* Ga2Al2B3As7 (I-4m2): PBEsol (remark: doubtful) low-frequency dielectric constant 14.0
* MnCoPd3Pt3 (Pmm2), lattice parameters set to MnCoPd3Ni3 values: PBE N(E) within ~0.2 eV of EF 1.088 states/eV per atom, degree of spin polarisation around EF -27.42 %, largest on-site spin moment 3.620 μ_B
* AlB3As4 (C2/m): LDA calculated E_gap 0.00 eV
* ScInAlN3 (P3m1), +2% biaxial strain in the (0001) plane: HSE06 calculated E_gap 2.94 eV
* HfSnSO (P3m1): LDA volume 17.5 Å^3/atom
* AuAlSeTe (R3m): PBEsol volume 27.1 Å^3/atom
* SnC3Si (R3m), under 12 GPa: LDA (remark: doubtful) electron effective mass 0.37 m_e
* NbOCl3 (P4_2/mnm): PET-OMAD-S+D3(BJ) (machine-learned potential) volume 21.4 Å^3/atom; vs lab value: volume 23.40 Å³/atom (diffraction)
* FeCo2MnNi4 (P-4m2): PBEsol N(E) within ~0.2 eV of EF 1.035 states/eV per atom, degree of spin polarisation around EF -6.52 %, largest on-site spin moment 2.748 μ_B
* KLuS2 (R-3m): vdW-DF volume 26.0 Å^3/atom; vs lab value: volume 24.61 Å³/atom (301 K, diffraction)
* CaSrHf2O6 (P4/mmm): PBEsol volume 13.8 Å^3/atom
* rock-salt PbSe, under uniaxial strain of +2% in the [110] direction: rev-vdW-DF2 (remark: without LO-TO splitting) highest optical phonon frequency at Γ 49 cm^-1; vs lab value: unstrained PbSe (Fm-3m): zone-centre TO phonon 44 cm⁻¹ (300 K)
* Hf9Mo3CrGa (P63/mmc): PBE net spin moment 0.00 μB per atom
* SiC (P6_3/mmc): r²SCAN+D3(BJ) ΔEf 0.44 eV atom⁻¹; vs lab value: SiC (β, cubic, F-43m): formation enthalpy -65.3 kJ/mol (298 K)
* NbCrN (P4/nmm), -1.5% biaxial strain in the (001) plane: PBE strain component in the direction normal to (001) 0.859 %
* SnGeSi2O8 (Cmm2), (100) plane strained biaxially by -1.6%: SevenNet-l3i5 (machine-learned potential) volume 9.2 Å^3/atom